DFT results

TiTaWRh in F-43m, no. 216 / DFT-PBEsol / calculated band gap: 0.00 eV
zinc metagermanate ilmenite, biaxial ε∥ = -1.5%, (11-20) plane / PET-OMat-S (machine-learned potential) / volume: 10.1 Å³/atom
triiron aluminide in Fm-3m, no. 225 / r2SCAN+SOC / density of states within about 0.2 eV of the Fermi level: 0.929 states/eV per atom / largest spin moment on one atom: 2.622 μB / largest orbital moment on one atom, in size: 0.075 μB; vs experiment: ordered moment = 2.14 μB (for Fe, Fe I site)
Zn2Si in Fm-3m, no. 225 / DFT-PBEsol / highest zone-centre vibration of the computed cell: 307.6 cm⁻¹
CdAlAsSe in R3m, no. 160 / RPA@r2SCAN / formation energy: -0.70 eV/atom
spinel germanium nitride / DFT-r2SCAN (remark: without LO-TO splitting) / highest zone-center phonon frequency: 851 cm-1; vs experiment: highest zone-centre phonon = 854 cm⁻¹ (polycrystal, Raman)
Ca2PF in Pmmn, no. 59, biaxial ε∥ = +3%, (001) plane / DFT-r2SCAN (remark: without LO-TO splitting) / highest zone-center phonon frequency: 325 cm-1
AlTaO4 in Cmmm / DFT (LDA) / formation energy: -3.26 eV/atom